At the PET-OMat-S (machine-learned potential) level, tetragonal HfSeH2 (space group I4mm) shows a volume of 13 Å^3/atom.
According to MACE-MPA-0+D3(BJ) (machine-learned potential), trigonal IrSCl (space group P3m1) has a volume of 21 Å^3/atom.
According to HSE12, La2YO3 (space group C2/m) has a computed electronic band gap of 0.0 eV.
As measured, unstrained Cu2ZnSiS4 (α, orthorhombic) has a band gap of 3.04 eV. According to DFT-HSE06, monoclinic Cu2ZnSiS4 (space group Pc) (+2% [100] uniaxial strain) has a computed electronic band gap of 2.9 eV.
As measured, HgTe (F-43m) has a volume of 33.85 Å³/atom (diffraction). At the Stillinger-Weber (force field) level, HgTe (space group F-43m) shows a volume of 34 Å^3/atom.
According to DFT-PBEsol, trigonal KCdSbCl6 (space group P312) (ε_biax = -2% in the (0001) plane) has an energy relative to the unstrained structure of 2.374 meV/atom and a ⟨σ∥⟩ (tension positive) of -0.610 GPa.
At the r2SCAN+D3(BJ)-ATM+SOC level, tetragonal WRu2Ge (space group P4/mmm) shows a DOS within ~0.2 eV of EF of 0.596 states/eV per atom and a mean magnitude of the group velocity on the Fermi surface of 5.056 10⁵ m/s.
According to DFT-r2SCAN, tetragonal Zr2ReRh (space group P4/mmm) has a DOS within ~0.2 eV of EF of 0.284 states/eV per atom.
When unstrained MoPt2 (Immm) is measured, the volume is 15.06 Å³/atom (diffraction). At the DFT-r2SCAN level, orthorhombic MoPt2 (space group Immm) (ε_biax = +1.6% in the (100) plane) shows a volume of 15 Å^3/atom.
At the PBE0 level, trigonal Cs2PbF6 (space group P-3m1) shows a volume of 21 Å^3/atom.
At the DFT (LDA) level, AuCNS (space group R3m) shows a hole eff. mass (directional harmonic avg.) of 0.511 m0.
At the rVV10 level, tetragonal H (space group I4/mmm) (at 1 GPa) (remark: doubtful: two programs disagree under rVV10) shows a lowest optical-branch frequency at the BZ center (negative for an imaginary mode) of 222.0 cm^-1.
At the HISS+SOC level, tetragonal Zr3ScAg4 (space group I4mm) shows a DOS within ~0.2 eV of EF of 0.501 states/eV per atom.
At the DFT-HSE06 level, monoclinic HfPt2S6 (space group C2/m) shows a computed direct band gap of 2.159 eV.
At the DFT-HSE06 level, Cs2MgI3Br (space group Immm) shows a computed electronic band gap of 3.8 eV.
According to PET-OMAD-S (machine-learned potential), MgAs2 (space group I4122) (remark: without LO-TO splitting) has an ω_max(Γ) of 292 cm^-1.